Computed values

Within DFT-LDA, a (0001)-oriented surface of GaAlO3 [R-3] (8.9 Å slab) is found to have an ionization energy of 6.95 eV.
In experiments on InP (phase not stated), the ionisation energy is 5.69 eV (photothreshold). Within revPBE+D3(BJ), a (10-10)-oriented surface of WZ InP (3.6 Å slab) is found to have an ionization energy of 5.18 eV.
Within PBE+D3(BJ), a 2D sheet of PtSSe [P21/m] (2-layer) is found to have an ionization energy of 5.12 eV.
Within PBE+D3, a (110)-oriented surface of δ-H4NBr (14.0 Å slab) is found to have an ionization energy of 5.49 eV.
When ZnO (P63mc) is measured, the ionisation energy is 7.3 eV (n-type, photoelectric emission). Within GGA-PBEsol, a (110)-oriented surface of B3 ZnO (6.5 Å slab) is found to have an ionization energy of 6.03 eV.
The (100) surface of HfO2 [P42/nmc] (16.0 Å film) was studied in HSE06@PBE, where its ionization energy equals 6.72 eV.
A (001)-oriented surface of CdSe2O5 [C2/c] (13.1 Å slab) was studied in PBEsol+D3, where its ionization energy equals 6.56 eV.
A (11-20)-oriented surface of Ca2NBr [R-3m] (5.5 Å slab) was studied in PBE+D3, where its ionization energy equals 2.92 eV.
A (100)-oriented surface of LaTeF [P4/nmm] (10.6 Å slab) was studied in DFT-LDA, where its ionization energy equals 4.52 eV.
Within GGA-PBEsol, a slab cut parallel to the (100) plane of BaHCl (approx. thickness 9 Å, Sr instead of the outermost Ba) is found to have an ionization energy of 5.54 eV.
The (11-20) surface of In2GaAl2As5 [R3m] (6.2 Å film) was studied in AM05, where its ionization energy equals 5.00 eV.
Within GGA-PBEsol, a (110)-oriented surface of antifluorite Mg2Sn (9.5 Å slab) is found to have an ionization energy of 3.77 eV.
Within LAK, a sheet of Sc2Te3 [R-3m] (1 layer) is found to have an ionization energy of 5.44 eV.
Within GGA-PBE, a (10-10)-oriented surface of K2Pb2Si2O7 [P-3] (14.9 Å slab) is found to have an ionization energy of 4.70 eV.
As measured, GaSe (P-6m2) has an ionisation energy of 5.4 eV (ultraviolet photoemission in ultrahigh vacuum). A sheet of β-GaSe [P63/mmc] (3 layers) was studied in PBEsol+D3(BJ), where its ionization energy equals 5.25 eV.
A (100)-oriented surface of BaCdSbF [P4/nmm] (4.6 Å slab) was studied in GGA-PBE, where its ionization energy equals 3.69 eV.
Within HSE06@PBE, a (11-20)-oriented surface of ordered Mg0.5Zn0.5S0.5Se0.5 [P3m1] (8.1 Å slab) is found to have an ionization energy of 6.88 eV.
The (11-20) surface of AgHF2 [R-3m] (3.7 Å film) was studied in GGA-PBE, where its ionization energy equals 6.42 eV.
When the (110) surface of AlSb (F-43m) is measured, the ionisation energy is 5.22 eV ((110) face). A (110)-oriented surface of AlSb (19.5 Å slab) was studied in HSE, where its ionization energy equals 5.27 eV.
A (001)-oriented surface of β-RuP4 (11.6 Å slab) was studied in GGA-PBE, where its ionization energy equals 5.04 eV.
Within r²SCAN, a slab cut parallel to the (100) plane of ZrO2 (ca. 7 Å thick) is found to have an ionization energy of 7.78 eV.
Within PBE+rVV10L+U, a 2D sheet of CrCl3 is found to have an ionization energy of 7.42 eV.
A (110)-oriented surface of ordered Sn0.5Si0.5O2 [I41/amd] (9.3 Å slab) was studied in GGA-PBEsol, where its ionization energy equals 7.91 eV.
Within GGA-PBE, a slab cut parallel to the (11-20) plane of ordered Mg0.5Zn0.5O (~8 Å slab cut parallel to the {110} planes of the cubic parent structure) is found to have an ionization energy of 5.48 eV.
Within GGA-PBEsol, a (100)-oriented surface of ordered ZnSe0.2Te0.8 [I-4] (4.7 Å slab) is found to have an ionization energy of 5.53 eV.
In the lab, the (110) surface of ZnSe (F-43m) shows an ionisation energy of 6.82 eV ((110) face). Within MS2, a (110)-oriented surface of ZnSe (17.9 Å slab) is found to have an ionization energy of 5.82 eV.
A sheet of HfZr2SnSe8 [C2/m] (1 layer) was studied in r²SCAN+rVV10, where its ionization energy equals 6.09 eV.
Within GGA-PBEsol, a (11-20)-oriented surface of Mg4GaBi [R-3m] (4.7 Å slab) is found to have an ionization energy of 3.72 eV.
Within PBE+D3(BJ), a 2D sheet of MgSbSe3 [R-3] (2-layer) is found to have an ionization energy of 5.92 eV.
A (010)-oriented surface of ordered Ge0.5Si0.5O2 [Cmmm] (6.2 Å slab) was studied in rev-vdW-DF2, where its ionization energy equals 8.21 eV.
A (001)-oriented surface of Cd2P3I [C2/c] (7.4 Å slab) was studied in GGA-PBEsol (remark: doubtful: a missing or small moment may come from starting with too little spin, or none), where its ionization energy equals 4.79 eV.
A 2D sheet of ordered In0.5Ga0.5Se0.5Te0.5 [P3m1] (thickness 1 layer) was studied in DFT-LDA (remark: doubtful), where its ionization energy equals 5.10 eV.